| formula | symmetry | case | functional | V/N [Å^3/atom] | experimental value |
|---|---|---|---|---|---|
| SnIn3Pd8 | P-6m2, No. 187 | external pressure of 4 GPa | r2SCAN | 16 | - |
| Cr2MgO4 | I41/amd, No. 141 | under biaxial strain of +2% in the (001) plane | rigid-ion Morse (force field) | 11 | unstrained Cr2MgO4 (I41/amd): volume 10.31 Å³/atom (diffraction) |
| BaPbF6 | R-3m | - | WC | 16 | volume 15.08 Å³/atom (diffraction) |
| Ga3Al3As5Sb | Cm | -1% biaxial strain in the (001) plane | r2SCAN | 23 | - |
| Zn2Cd2HgS5 | R3m, No. 160 | under biaxial strain of +2% in the (0001) plane | Stillinger-Weber (force field) | 23 | - |
| Ta2Zn4O9 | P-3c1, No. 165 | - | PET-MAD-S 1.6 (machine-learned potential) | 11 | - |
| B-Ta2O5 | - | external pressure of 6 GPa | r2SCAN | 12 | Ta2O5 (Pmmm) at ambient pressure: volume 12.73 Å³/atom (diffraction) |
| Pd9Fe2Mn | P4/mmm, No. 123 | - | PBE | 15 | - |
| FeB-type MnB | Pnma | at 4.5 GPa | PBEsol | 8 | MnB (Pnma) at ambient pressure: volume 8.59 Å³/atom (300 K, diffraction) |
| NiCoIrSi6 | I4mm, No. 107 | external pressure of 6 GPa | PBE | 13 | - |
| Mg2GeSiO6 | Cc, No. 9 | under biaxial strain of +1.2% in the (010) plane | PBEsol | 11 | - |
| Pd4GeSi3 | Cmc21, No. 36 | - | PBEsol | 15 | - |
| PbCd2I6 | R3m | - | LDA | 35 | - |
| TiZrPb2O6 | Amm2, No. 38 | - | SevenNet-0 (machine-learned potential) | 14 | - |
| beta-Ga2Se3 | Cc, No. 9 | under biaxial strain of -0.5% in the (100) plane | PET-MAD-S 1.6 (machine-learned potential) | 25 | unstrained Ga2Se3 (Cc): volume 24.56 Å³/atom (diffraction) |
| SnSi4Ge5 | R3m, No. 160 | under biaxial strain of -0.75% in the (0001) plane | PBEsol | 22 | - |